{"compound": "BeGa2GeN4", "space_group": "Pmn21", "method": "r²SCAN+rVV10", "enthalpy of formation [eV atom⁻¹]": -0.7}
{"compound": "trigonal CsRb2LuNb2O8", "space_group": "P-3m1", "method": "r2SCAN meta-GGA", "enthalpy of formation [eV atom⁻¹]": -2.8}
{"compound": "Mn2FeCoNi2", "space_group": "P4mm", "method": "r2SCAN meta-GGA", "enthalpy of formation [eV atom⁻¹]": -0.2}
{"compound": "cubic Th6In2O", "space_group": "Fm-3m", "method": "r2SCAN meta-GGA", "enthalpy of formation [eV atom⁻¹]": -0.7}
{"compound": "hexagonal ZrTa2GaC2", "space_group": "P6_3/mmc", "method": "r2SCAN meta-GGA", "enthalpy of formation [eV atom⁻¹]": -0.7}
{"compound": "tetragonal Ti5Ru6Bi2", "space_group": "I4/mmm", "method": "r2SCAN meta-GGA", "enthalpy of formation [eV atom⁻¹]": -0.6}
{"compound": "monoclinic Hf2Te", "space_group": "C2/m", "method": "r2SCAN meta-GGA", "enthalpy of formation [eV atom⁻¹]": -0.6}
{"compound": "coesite (SiO2)", "space_group": "C2/c", "method": "r2SCAN meta-GGA", "enthalpy of formation [eV atom⁻¹]": -3.0, "expt.": "formation enthalpy -907.7 kJ/mol, or -3.136 eV/atom (298.15 K, lead borate solution calorimetry against quartz)"}
{"compound": "tetragonal NiZnAl2", "space_group": "P4_2/mnm", "method": "DFT (PBEsol)", "enthalpy of formation [eV atom⁻¹]": -0.3}
{"compound": "SrGe2As2", "space_group": "P42mc", "method": "r2SCAN meta-GGA", "enthalpy of formation [eV atom⁻¹]": -0.6}
{"compound": "tetragonal Sr3Sc2O6", "space_group": "I4/mmm", "method": "r2SCAN meta-GGA", "enthalpy of formation [eV atom⁻¹]": -3.4}
{"compound": "tetragonal Fe11Co7Al2", "space_group": "P-4m2", "method": "r2SCAN meta-GGA", "enthalpy of formation [eV atom⁻¹]": -0.2}
{"compound": "trigonal Na4AlSi7ON11", "space_group": "P3_1", "method": "r2SCAN meta-GGA", "enthalpy of formation [eV atom⁻¹]": -1.4}
{"compound": "tetragonal Sr2Cd2SbAsF2", "space_group": "P4mm", "method": "r²SCAN+rVV10", "enthalpy of formation [eV atom⁻¹]": -2.0}
{"compound": "trigonal Al28Ta3O45", "space_group": "P321", "method": "r2SCAN meta-GGA", "enthalpy of formation [eV atom⁻¹]": -3.1}
{"compound": "tetragonal Mn2Fe3Si", "space_group": "P4/nmm", "method": "r2SCAN meta-GGA", "enthalpy of formation [eV atom⁻¹]": -0.2}